Q: What does HSE06 hybrid DFT give for monoclinic K₂SiS₄ (C2/c, #15)?
A: The theoretical E_g is 3.9 eV.

Task: estimate the r2SCAN+rVV10 result for orthorhombic tetrafluorophosphorane (PHF₄) (Cmcm, #63).
Answer: ρ_calc 2.53 g/cc, energy relative to competing phases 22 meV atom⁻¹ and E_coh 3.86 eV atom⁻¹

Q: What does r2SCAN+U give for SrHfV2O8 (P21/c)?
A: The K_0 is 132 GPa.

Q: What does r2SCAN meta-GGA give for the cubic iridium platinum beryllium silicide Ir₈Pt₈BeSi₇(310) surface (F4̄3m, #216)?
A: The work function φ is 4.9 eV.

Task: estimate the vdW-DF-cx result for rhombohedral PtSeS (R3m, #160).
Answer: formation enthalpy -0.4 eV atom⁻¹

Q: What does r2SCAN meta-GGA give for cubic thallium antimonide (TlSb) (Fm3̄m, #225)?
A: The cell volume per atom is 30 Å³/atom.
As measured, TlSb (Pm-3m) has a volume of 28.76 Å³/atom (diffraction).

Task: estimate the r2SCAN meta-GGA result for cubic intermetallic AuCd₂Zn (Fm3̄m, #225).
Answer: cell volume per atom 18 Å³/atom

Task: estimate the r2SCAN meta-GGA result for the tetragonal CuGaSi₂As₄(102) surface (I4̄2m, #121).
Answer: valence band maximum below the vacuum level 4.9 eV

Task: estimate the DFT (PBEsol) result for ZrSiO (P4/nmm).
Answer: formation enthalpy -1.9 eV atom⁻¹

Q: What does r2SCAN, from the elastic constants give for Ca2CuZnAl2Sb2O12 (P42/n)?
A: The v_L (polycrystal) is 7.88 km/s, the polycrystalline transverse sound velocity is 4.61 km/s and the elastic Debye temperature is 697 K.

Q: What does HSE06 hybrid DFT give for monoclinic silver gold oxide AgAuO₃ (C2, #5)?
A: The theoretical smallest direct band-gap energy E_g,dir is 2.05 eV.

Q: What does r2SCAN meta-GGA give for hexagonal intermetallic CaMg₆Zn₃ (P6₃mc, #186)?
A: The formation enthalpy is 0.0 eV atom⁻¹.

Q: What does r2SCAN+rVV10 give for tetragonal AgBi₄Cu₃O₄Se₄ (P4̄2m, #111)?
A: The cell volume per atom is 18 Å³/atom.

Task: estimate the G0W0@r2SCAN (with r2SCAN's spin-orbit coupling added) result for LuB3O6 (Cc).
Answer: theoretical lowest direct G₀W₀ quasiparticle gap including SOC 8.77 eV and smallest vertical gap minus band gap by single-shot GW including spin-orbit effects 0.33 eV

Q: What does r2SCAN, from the optical spectrum give for orthorhombic intermetallic Tm₃Mg₁₁ (Immm, #71)?
A: The conduction-electron plasma energy is 4.02 eV.

Task: estimate the the Boltzmann equation for a metal (r2SCAN, scaled by Ziman's formula, with PBEsol's spin-orbit correction) result for NiAs-type palladium monotelluride.
Answer: ρ_ph(77 K) from Ziman's formula (r2SCAN, with any SOC correction) 7.32 μΩ·cm